Formula; Space group; System; expt.; Functional; Remark; Theoretical energy gap [eV]
CaPb2Zr3O9; No. 38; -; -; PBE0@PBE; -; 5.1
ScBa2Ag3O7; No. 47; at p = 8 GPa; -; PBEsol; -; 0.0
Ca3AsI3; Pm-3m; -; -; PBE0@PBE; -; 2.9
Hf2TiNbN4; No. 65; biaxially strained by -0.5% in the (001) plane; -; PBEsol; -; 0.0
Zn2SSe; P3m1; -; -; mBJ; -; 2.9
cubic perovskite GeTiO3; -; -; -; GW (G₀W₀@PBEsol); -; 3.2
NiPt3Si4; No. 6; biaxially strained by +2% in the (100) plane; -; PBE; -; 0.0
SnCdO2; P4mm; -; -; HSE06@PBE; -; 1.2
Mg4GeSiO8; No. 216; using the Mg4SnSiO8 cell parameters; -; SCAN; -; 4.1
CsNiCl3; No. 166; -; CsNiCl3 (P63/mmc): optical gap 3.51 eV (powder, diffuse reflectance); PBEsol; doubtful; 0.0
Si5Ge3; P-43m; -; -; HSE06; -; 1.1
Zr2SbSi3; No. 12; -; -; WC; -; 0.0
WMo3Se2Te6; No. 44; -; -; HSE06; -; 1.1
Sr2TiSnO6; No. 123; using the Sr2PbSnO6 cell parameters; -; PW91; -; 0.4
SrFeOTe; No. 63; -; -; PBE+U; -; 0.0
Zn5Se2Te3; No. 160; -; -; PBEsol; -; 0.6
SnI2; No. 136; -; SnI2 (C2/m): band gap 2.4 eV; HSE06; -; 1.8
ZrTiTa4Si12; No. 3; using the ZrTiV4Si12 cell parameters; -; vdW-DF-cx; -; 0.0
Sr3Zr2O7; No. 139; using the Sr3Ru2O7 cell parameters; -; AM05+U; -; 3.4
Re3B; No. 63; -; band gap 0 eV (a metal, no gap); WC; -; 0.0
GeSiAs2Cl2; No. 25; -; -; r²SCAN+D3(BJ); -; 0.0
GaAlN2; No. 31; -; -; GW (G₀W₀@PBE); -; 4.4
In2MnGeTe5; P3m1; -; -; rev-vdW-DF2; -; 0.0
ZrSiO4; Cmmm; -; ZrSiO4 (body-centred tetragonal, I41/amd): band gap 6.5 eV (approximate experimental value); GW (G₀W₀@PBE); -; 3.1